Calculated properties

TM run on ZrGe5N8 (space group I-4), neutral Ge vacancy (site 2 of 2), 28-atom cell (remark: doubtful: the cell, or its vacuum, may be too small for this result) finished: cell spin magnetic moment = 2 μ_B, maximum local spin moment = 0.499 μ_B
DD-RSH-CAM run on ZrSHCl (space group R3m), neutral chlorine interstitial, 28-atom cell (remark: doubtful) finished: cell spin magnetic moment = 0.250 μ_B, maximum local spin moment = 0.079 μ_B
DFT-LDA run on gamma-H4NI, sulfur incorporated on the iodine sublattice, 1 in 8 finished: cell spin magnetic moment = 1 μ_B, maximum local spin moment = 0.747 μ_B
LDA+U run on Cs2Pd2CoS4 (space group Fmmm), neutral O interstitial, 36-atom cell finished: cell spin magnetic moment = 4 μ_B, maximum local spin moment = 1.045 μ_B
rVV10 run on NbCl2BrI (space group Immm), S substituting for Cl, 1 in 12 finished: cell spin magnetic moment = 1 μ_B, maximum local spin moment = 0.427 μ_B
HSE run on MgCdZnO3 (space group P6_3mc), neutral zinc interstitial, 48-atom cell (remark: doubtful) finished: cell spin magnetic moment = 0.500 μ_B, maximum local spin moment = 0.028 μ_B
r²SCAN run on CuAlCl4 (space group I-4), zinc incorporated on the copper sublattice, 20% Zn finished: cell spin magnetic moment = 1 μ_B, maximum local spin moment = 0.444 μ_B
GGA-PBEsol run on ilmenite-type ZnSiO3, iron incorporated on the zinc sublattice, 1 in 8 finished: cell spin magnetic moment = 4 μ_B, maximum local spin moment = 3.382 μ_B
HSE run on Bi2Fe4O9 (space group Pmc21) finished: cell spin magnetic moment = 40 μ_B, maximum local spin moment = 4.256 μ_B; vs measured: Bi2Fe4O9 (Pbam): ordered moment 3.52 μB (single crystal, for Fe, 15 K, single-crystal neutron diffraction)
TASK run on BaZrAs2O8 (space group P-3), germanium incorporated on the arsenic sublattice, 1 in 6 finished: cell spin magnetic moment = 0.998 μ_B, maximum local spin moment = 0.528 μ_B
TM run on orthorhombic SnS (space group Pnma), rhenium incorporated on the tin sublattice, 1 in 16 finished: cell spin magnetic moment = 1 μ_B, maximum local spin moment = 0.814 μ_B
DFT-LDA run on Na2HSI (space group P2_1/m), chlorine incorporated on the sulfur sublattice, 1 in 8 finished: cell spin magnetic moment = 1.002 μ_B
LDA+U run on TiS2 (space group I4_1/amd), iron incorporated on the titanium sublattice, 1 in 8 (remark: doubtful: the moment doesn't fit the electron count, so bands are partly filled on this k-mesh) finished: cell spin magnetic moment = 4.333 μ_B, maximum local spin moment = 3.575 μ_B
HSE run on Cr2FeGaN (space group P4/mmm), neutral Fe-on-Ga antisite, 30-atom cell finished: cell spin magnetic moment = 54.46 μ_B, maximum local spin moment = 3.136 μ_B
r²SCAN run on Ba2SrCl6 (space group P-62m), sulfur incorporated on the chlorine sublattice (12-fold site), 8.33% S finished: cell spin magnetic moment = 1 μ_B, maximum local spin moment = 0.773 μ_B
GGA-PBEsol run on β-MgMoO4 (space group C2/m), cobalt incorporated on the magnesium sublattice (site 2 of 2), 1 in 8 finished: cell spin magnetic moment = 3 μ_B, maximum local spin moment = 2.491 μ_B